Simulation summary

We ran PBEsol on Ga2AlP3 (I-4m2) (-0.75% biaxial strain in the (001) plane) and found that its lattice strain perpendicular to the (001) planes is 0.704 %.
When ordered MoS$_{1.75}$Se$_{0.25}$ (P3m1) (-1% (0001) biaxial strain) is calculated with PBE+D3(BJ), the reciprocal of the direction-averaged inverse hole effective mass is 1.063 m_0, the strain energy is 3.319 meV/atom and the average of the two in-plane principal stresses (tension taken as positive) is -2.839 GPa.
We ran PET-MAD-S 1.6+D3(BJ) (machine-learned potential) on ordered AlSe$_{0.5}$S$_{0.5}$ (P3m1) (remark: without LO-TO splitting) and found that its highest optical phonon frequency at Γ is 456 cm-1.
As measured, In0.5Ga0.5P (alloy, F-43m) has a highest zone-centre phonon of 372 cm⁻¹ (infrared transmission). We ran PET-MAD-S 1.6+D3(BJ) (machine-learned potential) on ordered In$_{0.5}$Ga$_{0.5}$P (P3m1) (remark: without LO-TO splitting) and found that its highest optical phonon frequency at Γ is 360 cm-1.